LaNbO4 [P2/c, no. 13]
functional: GGA-PBEsol
volume: 13.5 Å³/atom
expt.: LaNbO4 (C2/c): volume 13.85 Å³/atom (diffraction)

Zr2SiGeO8 [I-4m2, no. 119], +2% equibiaxial strain in (110)
functional: LDA
theoretical smallest direct gap: 4.762 eV

Be2Al2Si2P5N [P1, no. 1], ε_[100] = -2.4%, uniaxial
functional: r²SCAN
remark: without LO-TO splitting
highest zone-center phonon: 685 cm-1

Ta2WNi [P4/mmm, no. 123]
functional: EAM (force field)
remark: without LO-TO splitting
highest zone-center phonon: 214 cm-1